Computed values

Formula & Symmetry & System & Method & Remark & Result & measured \\
\hline
rhombohedral PbCdSSe & R3m, rhombohedral & +1.6% (0001) biaxial strain, out-of-plane dimension fixed & HSE06 & - & calculated band gap Eg 1.08 eV & - \\
tetragonal magnesium tin sulfide MgSnS2 & P4/nmm, tetragonal & - & r²SCAN+rVV10 & - & a 4.903 Å; length of lattice vector c 8.638 Å; crystal density 3.313 g/cm^3; mean nearest-neighbour (NN) spacing 2.582 Å; shortest bond length from Mg to its first coordination sphere 2.453 Å; longest Mg–neighbour distance in the first coordination sphere 2.453 Å & - \\
tetragonal Mn-Pt-Ag-Pb compound MnPtAgPb & P-42m, tetragonal & - & SevenNet-0 (machine-learned potential) & - & V/N 18.9 Å³/atom & - \\
Ni2FeSi & Fm-3m & on the lattice of Ru2FeSi & PBE & - & lowest zone-center optical phonon frequency (negative if imaginary) 85.60 1/cm & - \\
K2SbNbO6 & P4/mmm & -0.8% biaxial strain in the (001) plane & PBEsol & - & a 3.955 Å; length of lattice vector c 7.961 Å; crystal density 5.186 g/cm^3; mean nearest-neighbour (NN) spacing 2.143 Å; shortest bond length from O to its first coordination sphere 1.977 Å; longest O–neighbour distance in the first coordination sphere 1.996 Å & - \\
orthorhombic hafnium oxide HfO2 & Pca21, orthorhombic & biaxially strained by -1% in the (001) plane & PBE & - & harmonic mean of the directional hole effective masses 1.957 m_0; mean in-plane stress σ∥ (positive = tensile) -4.641 GPa & - \\
trigonal GeBi2Sb2Te7 & P3m1, trigonal & biaxially strained by +1% in the (0001) plane & rev-vdW-DF2 & doubtful: the gap is so narrow that the bands may be inverted & harmonic mean of the directional hole effective masses 0.059 m_0 & - \\
rhombohedral magnesium palladium oxide MgPdO2 & R-3m, rhombohedral & - & HSE06 & - & calculated band gap Eg 0.00 eV & - \\
tetragonal SnGeSi14 & P-42m, tetragonal & - & PBE & - & enthalpy of formation 0.04 eV per atom & - \\
trigonal scandium indium nitride ScInN2 & P3m1, trigonal & - & PBEsol & - & V/N 14.7 Å³/atom & - \\
WSeS & - & free-standing 2D crystal, uniaxial strain εxx = +0.75%, x ∥ shortest lattice vector & LAK & - & electron effective mass 0.32 m_0 & - \\
tetragonal Si5C4Ge & I-4, tetragonal & +1% (001) biaxial strain, out-of-plane dimension fixed & PBE & - & lowest zone-center optical phonon frequency (negative if imaginary) 217.8 1/cm & - \\
trigonal GaIn2SeS3 & P3m1, trigonal & +4.5% axial strain along [11-20] at fixed cross-section & r²SCAN+D3(BJ) & - & electronic DOS in a window of about ±0.2 eV centered on the Fermi energy 0.408 states/eV per atom; total energy per atom referenced to zero strain 8.233 meV atom⁻¹; stress along the uniaxial loading direction (positive for tension) 2.390 GPa & - \\
monoclinic mercury zinc telluride Hg2ZnTe3 & C2, monoclinic & [100] axis strained uniaxially by +0.5% & r²SCAN+SOC & - & V/N 30.8 Å³/atom & - \\
tungsten oxide WO2 & - & free-standing 2D crystal & PBE & - & ionization energy 6.39 eV & - \\
orthorhombic hafnium tungsten titanium silicide HfW2TiSi4 & Pmm2, orthorhombic & pressure: 10 GPa & PBE & - & electronic DOS in a window of about ±0.2 eV centered on the Fermi energy 0.387 states/eV per atom & - \\
hexagonal titanium sulfide TiS & P63/mmc, hexagonal & [11-20] axis strained uniaxially by +1.5% & SevenNet-0 (machine-learned potential) & - & V/N 15.0 Å³/atom & unstrained TiS (P63/mmc): volume 15.18 Å³/atom (diffraction) \\
Ruddlesden-Popper Sr2ZrO4 & I4/mmm & at 4 GPa & PBE & - & elastic constant C33 248.8 GPa; elastic constant C44 60.33 GPa; Poisson's ratio νH in the Hill approximation 0.276; polycrystalline longitudinal sound velocity 6.715 km s⁻¹; transverse elastic wave velocity in the polycrystal 3.733 km s⁻¹; θD^el 498.4 K & - \\
tetragonal SnPbSSe & P4/mmm, tetragonal & [110] axis strained uniaxially by -1% & LAK & - & V/N 28.6 Å³/atom & - \\
Ge3Si3N8 & Cc & -1.2% biaxial strain in the (001) plane & PBE & - & electron effective mass 0.40 m_0 & - \\
trigonal magnesium manganese telluride MgMnTe2 & P3m1, trigonal & - & PET-OMat-S (machine-learned potential) & - & shear modulus (VRH average) 11.50 GPa; VRH Young's modulus 31.21 GPa; elastic constant C11 53.77 GPa; elastic constant C12 31.61 GPa; elastic constant C13 25.05 GPa; elastic constant C33 56.38 GPa & - \\
LiTaS3 & R3c & - & vdW-DF-cx & doubtful: it includes the strain energy of another functional's geometry & enthalpy of formation -1.15 eV per atom & - \\
rhombohedral barium bismuth tantalum oxide Ba2BiTaO6 & R-3, rhombohedral & -3% (0001) biaxial strain, out-of-plane dimension fixed & PBE & - & harmonic mean of the directional hole effective masses 0.392 m_0; mean in-plane stress σ∥ (positive = tensile) -10.51 GPa & - \\
NiAg & P4/mmm & on the lattice of NiCu & PBE & - & net magnetization 0.02 μB per atom & - \\
cubic V-Mo-Ru compound V2MoRu & Fm-3m, cubic & pressure: 6 GPa & WC & without LO-TO splitting & maximum zone-center phonon frequency (no LO-TO splitting) 266 1/cm & - \\
monoclinic Hf-Zn-Sn compound Hf4ZnSn & C2/m, monoclinic & +3% (001) biaxial strain, out-of-plane dimension fixed & PBEsol & - & electronic DOS in a window of about ±0.2 eV centered on the Fermi energy 0.465 states/eV per atom; total energy per atom referenced to zero strain 27.53 meV atom⁻¹; mean in-plane stress σ∥ (positive = tensile) 6.952 GPa & - \\
tetragonal rhenium manganese indium carbide Re3Mn3In2C2 & P-4m2, tetragonal & biaxially strained by -1.5% in the (001) plane & SCAN & not the ground state & net magnetization 0.89 μB per atom & - \\
trigonal chromium nickel selenide CrNiSe2 & P-3m1, trigonal & pressure: 7.5 GPa & PBE & - & net magnetization 0.56 μB per atom & - \\
Sn2GeSiO8 & I-4 & - & vdW-DF-cx & - & calculated band gap Eg 1.47 eV & - \\
TiSiO4 & Cmmm & +1.5% biaxial strain in the (001) plane & LDA & - & lowest zone-center optical phonon frequency (negative if imaginary) 79.39 1/cm & - \\
rhombohedral Al4P3As & R3m, rhombohedral & +4.5% shear, axes [1-100] and [0001] & BLYP & - & electron effective mass 0.36 m_0 & - \\
monoclinic Nb4AsP3 & C2, monoclinic & - & r²SCAN & doubtful: it includes the strain energy of another functional's geometry & enthalpy of formation -1.01 eV per atom & - \\